First-principles data

We ran PBE+D3 on a sheet of Al3BN4 and found that its computed band-gap energy is 3.14 eV.
When the m-HfO2 (001) surface (10.3 Å film) is calculated with HSEsol, the computed band-gap energy is 5.26 eV. In the lab, bulk HfO2 (monoclinic, P21/c) shows a band gap of 5.8 eV.
When a nanosheet of HfSnS2Se2 (C2/m) (1 layer) is calculated with PBE+D3(BJ), the computed band-gap energy is 0.00 eV.
We ran HSE06@PBE on the Li2NbBiO6 (11-20) surface (R-3) (10.5 Å film) and found that its computed band-gap energy is 2.19 eV.
We ran PBE+D3(BJ) on W2S3Te (Pmn21) and found that its computed band-gap energy is 0.70 eV.
We ran r2SCAN on the (001) surface of W3Ge2Si4 (C2/m) (13.7 Å film) and found that its computed band-gap energy is 0.00 eV.
When WTeMo2O12 (P4) is calculated with PBE, the computed band-gap energy is 0.57 eV.
We ran LDA on KInTe2 (I4/mcm) and found that its computed band-gap energy is 0.79 eV.
When the high-temperature LaBO3 (010) surface (5.1 Å film) is calculated with PBE, the computed band-gap energy is 3.48 eV.
When ZrMoS4 (Pmmn) is calculated with PBEsol, the computed band-gap energy is 0.00 eV.
When InSe (R3m) is calculated with TPSS, the computed band-gap energy is 0.44 eV. In the lab, InSe (R3m) shows a band gap of 1.32 eV (rhombohedral, indirect).
We ran PBEsol on the RuCoSi2 (100) surface (P21) (13.7 Å film) and found that its computed band-gap energy is 0.00 eV.
When a nanosheet of ordered GeS0.5Se0.5 (P21/m) (3 layers) is calculated with rev-vdW-DF2, the computed band-gap energy is 1.09 eV. In the lab, bulk GeS0.5Se0.5 (alloy, Pnma) shows a band gap of 1.38 eV (polarised absorption and photoreflectance).
When Pb3SnTe2S2 (P4/mmm) is calculated with LDA (VWN), the computed band-gap energy is 0.00 eV.
We ran HSE06@PBE on ferroelectric NaNO2 and found that its computed band-gap energy is 4.35 eV. Measurements on it find an optical gap of 3.14 eV (293 K).
We ran optB88-vdW on the AuNiSb2 (11-20) surface (P-3m1) (8.4 Å film) and found that its computed band-gap energy is 0.00 eV.
When ordered Mg0.5Zn0.5O (C2/m) is calculated with HSE06, the computed band-gap energy is 4.06 eV. As measured, Mg0.5Zn0.5O (alloy) has a band gap of 4.5 eV (film, metastable solid solution).
When the (001) surface of Fe2N (Pbcn) (7.1 Å film) is calculated with PBE, the computed band-gap energy is 0.00 eV.
When the Co (001) surface (Fm-3m) (8.8 Å film) is calculated with vdW-DF-cx, the computed band-gap energy is 0.00 eV. In the lab, bulk Co (A1, Fm-3m) shows a band gap of 0 eV (metallic, no gap).
When Ga3As2Sb (I-4m2) is calculated with HSE06 (remark: doubtful: the result may owe much to the strain of another method's geometry), the computed band-gap energy is 0.59 eV.
We ran PBEsol on a nanosheet of GaBi2SbTe6 and found that its computed band-gap energy is 0.23 eV.
We ran PBEsol on Pa2SO3 (Pn-3m) and found that its computed band-gap energy is 0.00 eV.
We ran HSE06@PBE on a nanosheet of GeP (C2/m) (3 layers) and found that its computed band-gap energy is 0.99 eV. In experiments on bulk GeP (C2/m), the band gap is 0.9 eV.
When the (11-20) surface of InGa2P3 (P3m1) (5.9 Å film) is calculated with PBEsol, the computed band-gap energy is 0.43 eV.
We ran PBE+D3(BJ) on a nanosheet of ordered WS1.5Se0.5 (Pm) (1 layer) and found that its computed band-gap energy is 1.82 eV.
When the 2H-Ag (11-20) surface (7.3 Å film) is calculated with SCC-DFTB (tight binding), the computed band-gap energy is 0.00 eV. As measured, bulk Ag (phase not stated) has a band gap of 0 eV (a metal, no gap).
When the (10-10) surface of Ga5AlN6 (P31m) (9.5 Å film) is calculated with PBEsol, the computed band-gap energy is 2.05 eV.
We ran HSE06 on SnSi2GeO8 (Pmmm) and found that its computed band-gap energy is 4.26 eV.
When Ga3PAs2 (Imm2) is calculated with HSE06@PBE, the computed band-gap energy is 1.71 eV.
We ran PBE+D3(BJ) on Mo3ReS5Te3 (Cm) and found that its computed band-gap energy is 0.00 eV.
When NaLi2H3 (P-3m1) is calculated with PBEsol, the computed band-gap energy is 3.63 eV.
When the (11-20) surface of CuPt-ordered GaAlAs2 (R3m) (8.0 Å film) is calculated with revPBE, the computed band-gap energy is 1.15 eV.